According to HSE06@PBE, TaLaBa2O6 (R-3) has a calculated maximum gap around the Fermi energy of 5.364 eV and a calculated gap between the highest occupied and lowest unoccupied levels of 5.364 eV.

According to DFT (LDA), an isolated sheet of aluminium monosulfide has a calculated maximum gap around the Fermi energy of 2.025 eV and a calculated gap between the highest occupied and lowest unoccupied levels of 2.025 eV.

According to hybrid DFT (HSE06), B2CS (R3m) has a calculated maximum gap around the Fermi energy of 1.809 eV and a calculated gap between the highest occupied and lowest unoccupied levels of 1.809 eV.

At the hybrid DFT (HSE06) level, the point defect Cr_Mo in MoSeTe (P63mc) (doped with 25% chromium) (remark: doubtful) shows a calculated maximum gap around the Fermi energy of 0.565 eV and a calculated gap between the highest occupied and lowest unoccupied levels of 0.565 eV.

At the DFT (LDA) level, the point defect Ag_Na in B1 sodium fluoride (site fraction 1/16) shows a calculated maximum gap around the Fermi energy of 3.074 eV and a calculated gap between the highest occupied and lowest unoccupied levels of 3.074 eV. Experimentally, undoped NaF (Fm-3m) has a band gap of 11.5 eV.

At the DFT-PBE level, the point defect Si_Ge⁰ (site 2 of 2) in Ge2SiN4 (P21/m) (cell size N_atoms = 28) shows a calculated maximum gap around the Fermi energy of 2.713 eV and a calculated gap between the highest occupied and lowest unoccupied levels of 2.713 eV.

According to PBE0, GaAl3N4 (Pm-3m) has a calculated maximum gap around the Fermi energy of 4.040 eV and a calculated gap between the highest occupied and lowest unoccupied levels of 4.040 eV. When Al0.75Ga0.25N (alloy, wurtzite, P63mc) is measured, the band gap is 5.25 eV (film, 300 K, deep-UV photoluminescence).

At the DFT (LDA) level, molybdenum(IV) selenide (P63/mmc) (-3% biaxial strain in the (0001) plane) shows a calculated maximum gap around the Fermi energy of 0.863 eV and a calculated gap between the highest occupied and lowest unoccupied levels of 0.863 eV. Measurements on unstrained MoSe2 (P63/mmc) find a band gap of 1.1 eV (indirect).

At the DFT (r2SCAN) level, SnSi5C6 (P3m1) shows a calculated maximum gap around the Fermi energy of 0.654 eV and a calculated gap between the highest occupied and lowest unoccupied levels of 0.654 eV.

According to PBE+D3(BJ), the point defect Ti_Al (next to 2 Br, 1 Cl and 1 P) in Al2PCl2Br (P2/m) (site fraction 1/8) has a calculated maximum gap around the Fermi energy of 0.845 eV and a calculated gap between the highest occupied and lowest unoccupied levels of 0.364 eV.

At the DFT (r2SCAN) level, the point defect S_Cl in matlockite-type BaFCl (site fraction 1/8) shows a calculated maximum gap around the Fermi energy of 3.700 eV.

According to DFT-PBEsol, a neutral O vacancy (site 1 of 4) in BaSr2Ti3O9 (P4/mmm) (30-atom cell) (remark: doubtful: the moment doesn't fit the electron count, so bands are partly filled on this k-mesh) has a calculated maximum gap around the Fermi energy of 1.595 eV and a calculated gap between the highest occupied and lowest unoccupied levels of 0.000 eV.

At the RPBE level, ScGaN2 (R-3m) shows a calculated maximum gap around the Fermi energy of 1.513 eV and a calculated gap between the highest occupied and lowest unoccupied levels of 1.513 eV.

At the PBE0 level, the point defect Ba_Y in y-YDS (site fraction 1/8) shows a calculated maximum gap around the Fermi energy of 5.132 eV, a calculated gap between the highest occupied and lowest unoccupied levels of 2.300 eV, a net μ_spin per cell of 1 μB and a maximum local spin moment of 0.400 μB.

According to BLYP, MgAl2HfO6 (Imm2) has a calculated maximum gap around the Fermi energy of 3.881 eV and a calculated gap between the highest occupied and lowest unoccupied levels of 3.881 eV.

According to DFT-PBEsol, the point defect N_O (3-fold site) in Al2GaInO6 (R3) (doped with 16.7% nitrogen) has a calculated maximum gap around the Fermi energy of 1.409 eV and a calculated gap between the highest occupied and lowest unoccupied levels of 0.326 eV.

According to vdW-DF2, the point defect Ga_Cd in perovskite cadmium metastannate (site fraction 1/8) has a calculated maximum gap around the Fermi energy of 0.740 eV and a calculated gap between the highest occupied and lowest unoccupied levels of 0.000 eV. Experiment gives undoped CdSnO3 (Pnma) an optical gap of 3.0 eV (at an unstated temperature).

At the mBJ level, the point defect P_N⁰ in Al6PN2As3 (P31m) (cell size N_atoms = 36) shows a calculated maximum gap around the Fermi energy of 0.646 eV and a calculated gap between the highest occupied and lowest unoccupied levels of 0.646 eV.

At the rVV10 level, ThTe2I2 (C2/m) shows a calculated maximum gap around the Fermi energy of 0.511 eV and a calculated gap between the highest occupied and lowest unoccupied levels of 0.511 eV.

According to HSE06@PBE, the point defect Mg_Zn⁰ in Zn2MgO3 (I-4m2) (-2.4% biaxial strain in the (001) plane, 30-atom supercell) has a calculated maximum gap around the Fermi energy of 3.413 eV and a calculated gap between the highest occupied and lowest unoccupied levels of 3.413 eV. Experiment gives Zn2MgO3 (alloy, P63mc) a band gap of 3.99 eV (film, optical transmission).

According to DFT-PBE, the point defect W_Ta in cubic double perovskite barium yttrium tantalate (site fraction 1/4) has a calculated maximum gap around the Fermi energy of 2.871 eV and a calculated gap between the highest occupied and lowest unoccupied levels of 0.000 eV. Experiment gives undoped Ba2YTaO6 (Fm-3m) a band gap of 4.6 eV (powder, diffuse reflectance).

At the HSE06@PBE level, Ga4In2P5As (Pm) shows a calculated maximum gap around the Fermi energy of 1.548 eV and a calculated gap between the highest occupied and lowest unoccupied levels of 1.548 eV.

At the mBJ level, HfZr2TiO8 (I-4) shows a calculated maximum gap around the Fermi energy of 4.295 eV and a calculated gap between the highest occupied and lowest unoccupied levels of 4.295 eV.

According to DFT (r2SCAN), the point defect Nb_Ti in Ti2LaLiO6 (Pmm2) (site fraction 1/8) (remark: doubtful: the moment doesn't fit the electron count, so bands are partly filled on this k-mesh) has a calculated maximum gap around the Fermi energy of 2.345 eV and a calculated gap between the highest occupied and lowest unoccupied levels of 0.000 eV.

At the LAK level, Sb substituting for Ti in BaSrTi2O6 (I4mm) (1 in 6) shows a calculated maximum gap around the Fermi energy of 2.640 eV and a calculated gap between the highest occupied and lowest unoccupied levels of 0.000 eV. Measurements on Ba0.5Sr0.5TiO3 (alloy, Pm-3m) find an optical gap of 3.2 eV (film, spin-coated at 8000 rpm on Si, annealed at 850 C, Tauc plot from reflectance).

At the hybrid DFT (HSE06) level, the point defect C_i⁰ in TiSiC2 (P63mc) (cell size N_atoms = 32) shows a calculated maximum gap around the Fermi energy of 0.907 eV and a calculated gap between the highest occupied and lowest unoccupied levels of 0.907 eV.

At the DFT-PBE level, Sc5InN6 (C2/m) shows a calculated maximum gap around the Fermi energy of 0.651 eV and a calculated gap between the highest occupied and lowest unoccupied levels of 0.651 eV.

According to DFT (r2SCAN), GaVC2 (Cm) has a calculated maximum gap around the Fermi energy of 0.347 eV and a calculated gap between the highest occupied and lowest unoccupied levels of 0.347 eV.

At the DFT-PBE level, the point defect S_Se⁰ in Sn4S5Se3 (R3m) (cell size N_atoms = 24) shows a calculated maximum gap around the Fermi energy of 0.665 eV and a calculated gap between the highest occupied and lowest unoccupied levels of 0.665 eV. In the lab, undoped SnS1.25Se0.75 (alloy, P-3m1) shows an optical gap of 1.71 eV (300 K, piezoreflectance).

According to PBE+D3(BJ), the point defect V_Ag⁰ (next to 3 Br and 3 Cl) in LiAg2Cl2Br (P3m1) (cell size N_atoms = 24) has a calculated maximum gap around the Fermi energy of 1.965 eV and a calculated gap between the highest occupied and lowest unoccupied levels of 0.000 eV.

At the revPBE level, SnSiO4 (P2) shows a calculated maximum gap around the Fermi energy of 2.737 eV and a calculated gap between the highest occupied and lowest unoccupied levels of 2.737 eV.

At the HSE06@PBE level, a neutral Al-on-In antisite (site 1 of 3) in InAlSb2 (P3m1) (36-atom cell) shows a calculated maximum gap around the Fermi energy of 1.087 eV and a calculated gap between the highest occupied and lowest unoccupied levels of 1.087 eV.